Computed values

At the SCAN+rVV10 level, orthorhombic RaAu2Cl6 (space group Immm) shows a computed band-gap energy of 0.00 eV.

At the r²SCAN level, monoclinic Ta6O (space group C2/m) (under biaxial strain of +1.2% in the (001) plane) shows a softest optical mode frequency at q = 0 (negative if unstable) of 101.2 cm-1.

At the r²SCAN level, tetragonal Nb4CuSn (space group I422) shows a softest optical mode frequency at q = 0 (negative if unstable) of 89.93 cm-1.

According to SCAN+rVV10, trigonal Ga2Al2AsSb3 (space group P3m1) (remark: doubtful: it includes the strain energy of another functional's geometry) has a formation energy of -0.17 eV atom⁻¹.

At the TASK level, trigonal Pb2CdS3 (space group P-3m1) shows a direction-averaged hole mass m_h (harmonic mean) of 0.462 m_0.

According to GGA-PBEsol, In4GaAlP6 (space group P3m1) has a bulk modulus of 71 GPa.

At the PET-OMat-S (machine-learned potential) level, tetragonal Mg2YNi2 (space group I4/mmm) shows a softest optical mode frequency at q = 0 (negative if unstable) of 103.8 cm-1.

At the DFT-LDA level, hexagonal PdIn (space group P63/mmc) (same cell size and shape as AuIn) shows a density of states within about 0.2 eV of the Fermi energy of 0.378 states/eV per atom and a ⟨v_F⟩ of 8.421 10⁵ m/s.

According to AM05, trigonal Cd3HgZn2Te6 (space group P3m1) (remark: doubtful: it includes the strain energy of another functional's geometry) has a formation energy of -0.34 eV atom⁻¹.

According to PET-MAD-S 1.6 (machine-learned potential), orthorhombic MgGeN2 (space group Pna21) has a formation energy of -0.77 eV atom⁻¹.

At the GGA-PBEsol level, hexagonal MoP shows a density of states within about 0.4 eV of the Fermi energy of 0.403 states/eV per atom, a Voigt–Reuss–Hill shear modulus of 144.9 GPa, an aggregate Young's modulus Y (VRH) of 361.3 GPa, a c11 of 364.8 GPa, a c12 of 133.4 GPa and a c13 of 166.8 GPa.

According to GGA-PBEsol, Mn2GaB6 (space group R-3m) (on the lattice of Al2GaB6) has a density of states within about 0.2 eV of the Fermi energy of 0.416 states/eV per atom, a spin polarization ratio near the Fermi energy of 63.26 % and a highest spin magnetic moment among all atomic sites of 2.662 μ_B.

At the HSE06+D3(BJ) level, beta-V2O5 (space group P21/m) shows a computed lowest direct band-gap energy E_dir of 3.341 eV. In the lab, V2O5 (Pmmn) shows a smallest direct gap of 2.3 eV (powder, diffuse reflectance).

At the r²SCAN level, orthorhombic TiGaSi (space group Cmcm) (ε = +1.6% along [010], all other strain components zero) shows a density of states within about 0.2 eV of the Fermi energy of 0.496 states/eV per atom, an energy relative to the unstrained structure of 2.128 meV per atom and a uniaxial stress (+ tensile, − compressive) of 2.744 GPa.

At the r²SCAN level, Cr2IrAu5 (space group I4/mmm) (remark: without LO-TO splitting) shows a highest optical phonon frequency at Γ of 203 cm-1.

According to r²SCAN, Lu2InSe (space group R-3m) (on the lattice of Sc2InSe) has an average distance from each atom to its closest neighbor of 2.791 Å and an average of the 3 shortest interatomic distances from the Lu site of 2.724 Å.